[DFT (PBE)] rhombohedral HfZrC2 in #166: average volume per atom = 12.7 Å³/atom
[DFT (PBE)] rock-salt ScS in Fm-3m: average volume per atom = 17.7 Å³/atom; vs experiment: volume 17.23 Å³/atom (diffraction)
[DFT-LDA] Cd2MgS3 in Imm2: average volume per atom = 23.7 Å³/atom
[r2SCAN meta-GGA] rhombohedral ZrSiC2 in #160, 10 GPa: average volume per atom = 12.6 Å³/atom
[PET-OMAD-S (machine-learned potential)] YRh3C in Pm-3m: average volume per atom = 14.0 Å³/atom
[DFT-LDA] orthorhombic In3PSb2 in #44: average volume per atom = 30.1 Å³/atom
[r2SCAN meta-GGA] rock-salt lithium chloride: average volume per atom = 16.6 Å³/atom; vs experiment: volume 17.00 Å³/atom (diffraction)
[PET-MAD-S 1.6 (machine-learned potential)] wurtzite indium mononitride in #186: average volume per atom = 15.5 Å³/atom; vs experiment: volume 15.39 Å³/atom (diffraction)
[AM05] tetragonal ZrCu in #129: average volume per atom = 16.7 Å³/atom
[PET-OMAD-S (machine-learned potential)] hexagonal niobium monoarsenide (NbAs) in #187: average volume per atom = 17.1 Å³/atom; vs experiment: NbAs (I41md): volume 17.39 Å³/atom (diffraction)
[DFT (PBEsol)] T2-MgAl2C2 in P-3m1, +0.8% biaxial strain in the (11-20) plane: average volume per atom = 11.5 Å³/atom; vs experiment: unstrained MgAl2C2 (P-3m1): volume 11.49 Å³/atom (298 K, diffraction)
[DFT (PBE)] B2 ZrRu in #221, +3% biaxial strain parallel to (001): average volume per atom = 18.2 Å³/atom; vs experiment: unstrained ZrRu (Pm-3m): volume 17.21 Å³/atom (diffraction)
[PET-OMAD-S (machine-learned potential)] trigonal GeSi3 in #156: average volume per atom = 20.6 Å³/atom
[DFT (PBE)] rhombohedral AlBAs2 in #160, -2.25% biaxial strain parallel to (0001): average volume per atom = 18.0 Å³/atom
[PET-OMAD-S (machine-learned potential)] tetragonal ZrTiC2 in #123: average volume per atom = 11.4 Å³/atom
[r2SCAN meta-GGA] tetragonal RuNiGe2 in #123: average volume per atom = 13.1 Å³/atom
[revPBE] trigonal TiTaCN in #156: average volume per atom = 10.6 Å³/atom
[MACE-MPA-0+D3(BJ) (machine-learned potential)] fluorite titanium(IV) oxide in #225: average volume per atom = 9.2 Å³/atom; vs experiment: TiO2 (P42/mnm): volume 10.41 Å³/atom (diffraction)
[MACE-MPA-0 (machine-learned potential)] tetragonal PtAgCu2 in #119: average volume per atom = 14.5 Å³/atom
[SevenNet-l3i5 (machine-learned potential)] rhombohedral ScAlN2 in #166, -0.8% biaxial strain parallel to (0001): average volume per atom = 9.9 Å³/atom
[DFT-LDA] CaAuSb in P63/mmc: average volume per atom = 23.9 Å³/atom; vs experiment: volume 23.85 Å³/atom (diffraction)
[r2SCAN meta-GGA] Ru2Al3 in I4/mmm: average volume per atom = 13.5 Å³/atom
[DFT (PBE)] tetragonal ZnHgS2 in #115: average volume per atom = 23.4 Å³/atom
[DFT (PBEsol)] tetragonal GaAl2N3 in #119: average volume per atom = 10.8 Å³/atom